ZrIr4Ga (F-43m) was studied in PET-OMat-S (machine-learned potential), where its bulk elastic modulus equals 220 GPa.

Within MACE-MPA-0 (machine-learned potential), CrTiZrN₃ (chromium titanium zirconium nitride) (P3m1, No. 156) is found to have a bulk elastic modulus of 242 GPa.

Within PBE, Al₃BP₄ (P4̄3m, No. 215) is found to have a bulk elastic modulus of 95 GPa.

cubic ZnS was studied in PET-MAD-S 1.6 (machine-learned potential), where its bulk elastic modulus equals 75 GPa. In experiments on it, the bulk modulus is 77.1 GPa.

Within GFN1-xTB (tight binding), SnSi₄C₅ (P3m1, No. 156) is found to have a bulk elastic modulus of 199 GPa.

intermetallic PdFe₂ (C2/m, No. 12) was studied in PET-OMat-S (machine-learned potential) (remark: not the ground state; doubtful: it relaxed to a cell whose proportions differ from the given one's by over 8%), where its bulk elastic modulus equals 151 GPa.

TiMo (Cmmm) was studied in PBEsol, where its bulk elastic modulus equals 190 GPa.

Within PET-MAD-S 1.6 (machine-learned potential), intermetallic YAgMg (P6̄2m, No. 189) (fixed YAgGe cell) is found to have a bulk elastic modulus of 84 GPa.

PbSi₅N₈ (R3̄m, No. 166) (fixed GeSi₅N₈ cell) was studied in PBE, where its bulk elastic modulus equals 361 GPa.

SC16 AlAs was studied in MACE-MPA-0 (machine-learned potential), where its bulk elastic modulus equals 62 GPa. When AlAs (zincblende, F-43m) is measured, the bulk modulus is 77 GPa.

Within PET-OMat-S+D3(BJ) (machine-learned potential), InGa3Te2Se2 (P3m1) is found to have a bulk elastic modulus of 28 GPa.

TaNbP₂ (tantalum niobium phosphide) (Imm2, No. 44) was studied in PET-MAD-S 1.6 (machine-learned potential), where its bulk elastic modulus equals 170 GPa.

Zn₄SSe₂Te (Pmm2, No. 25) was studied in PBEsol, where its bulk elastic modulus equals 64 GPa.

Within PET-OMat-S (machine-learned potential), intermetallic Fe₇Ru (P6̄m2, No. 187) is found to have a bulk elastic modulus of 113 GPa.

Within PET-OMAD-S (machine-learned potential), Sc₂YAlN₄ (scandium yttrium aluminum nitride) (P4/mmm, No. 123) is found to have a bulk elastic modulus of 184 GPa.

Within PET-OMat-S (machine-learned potential), Sc₃InAlN₅ (scandium indium aluminum nitride) (C2/m, No. 12) is found to have a bulk elastic modulus of 198 GPa.

Zr₄CN₃ (Pm3̄m, No. 221) (7.5 GPa) was studied in PET-MAD-S 1.6 (machine-learned potential), where its bulk elastic modulus equals 249 GPa.

Within PET-MAD-S 1.6 (machine-learned potential), Hf3Ru2 (P63/m) is found to have a bulk elastic modulus of 143 GPa.

Cr₃SnO₈ (chromium tin oxide) (C2/m, No. 12) was studied in MACE-MPA-0 (machine-learned potential), where its bulk elastic modulus equals 175 GPa.

Within PET-MAD-S 1.6 (machine-learned potential), WC-type VN (P-6m2) is found to have a bulk elastic modulus of 298 GPa. Experimentally, VN (Fm-3m) has a bulk modulus of 267.7 GPa (film, from elastic constants measured by line-focus acoustic microscopy).

Within PBE, rock salt TiC (Fm3̄m, No. 225) is found to have a bulk elastic modulus of 252 GPa. When TiC (Fm-3m) is measured, the bulk modulus is 240 GPa.

Within SevenNet-l3i5 (machine-learned potential), Hf₃TiN₄ (hafnium titanium nitride) (Pm3̄m, No. 221) is found to have a bulk elastic modulus of 272 GPa.

Within SevenNet-l3i5 (machine-learned potential), CaHf2O5 (Cmcm) is found to have a bulk elastic modulus of 146 GPa.

Pt₂PdNiSi₄ (platinum palladium nickel silicide) (Pm, No. 6) was studied in MACE-MPA-0 (machine-learned potential), where its bulk elastic modulus equals 163 GPa.